Simulation summary

| compound | space group | case | functional | remark | calculated band gap Eg [eV] | experiment |
|---|---|---|---|---|---|---|
| ordered PbS0.6Se0.4 | R-3m | - | HSE06 hybrid DFT | - | 0.8 | - |
| SnTiS4 | I-4 | - | HSE06 hybrid DFT | - | 2.0 | - |
| Nb2Lu2S3O5 | P1 | - | DFT (PBEsol) | - | 1.4 | - |
| ordered RbCaAs0.5Sb0.5 | P4mm | - | rSCAN | - | 1.8 | - |
| RhCu2Ga | P4/mmm | +3% uniaxial strain along [110], other dimensions held | HSE06 hybrid DFT | - | 0.0 | - |
| CuCdOS | P4/nmm | -0.75% isotropic strain within the (100) plane | optB88-vdW | - | 0.0 | - |
| NbAuLi | Cmme | - | DFT-LDA | - | 0.0 | - |
| Al2GaAs2Sb | Pm | - | B1WC | - | 1.6 | - |
| SrNbNO2 | P4mm | +1.5% shear strain between [100] and [001] | HSE06 hybrid DFT | - | 3.0 | unstrained SrNbNO2 (perovskite): optical gap 1.8 eV (powder, approximate value) |
| ordered In0.5Ga0.25Al0.25Se | C2 | - | DFT (PBEsol) | - | 0.9 | - |
| ordered Ga0.5Al0.5N | R-3m | external pressure of 8 GPa | HSE06 hybrid DFT | - | 4.1 | - |
| calcite-type InBO3 | R-3c | - | HSE06 hybrid DFT | - | 4.7 | band gap 5.4 eV (powder) |
| Rh3Pd3Zn3InGa2 | Cmm2 | at 2 GPa | HSEsol | - | 0.0 | - |
| YNbSe4 | C2/c | +2% biaxial strain in the (010) plane, other dimensions held | HSE06 hybrid DFT | - | 0.5 | - |
| ordered In0.6Ga0.2Al0.2Sb | R3m | +1.5% shear, axes [0001] and [1-100] | HSE12s+SOC | doubtful: the gap is so narrow that the bands may be crossed or inverted | 0.1 | - |
| ScLaS3 | Cmcm | at the lattice parameters of LaYS3 | DFT (PBEsol) | - | 0.5 | - |